moganite (SiO2) (C2/c), +0.5% biaxial strain in the (010) plane | DFT-PBEsol | volume: 13.2 Å³/atom [experiment: unstrained SiO2 (C2/c): volume 12.67 Å³/atom (298 K, diffraction)]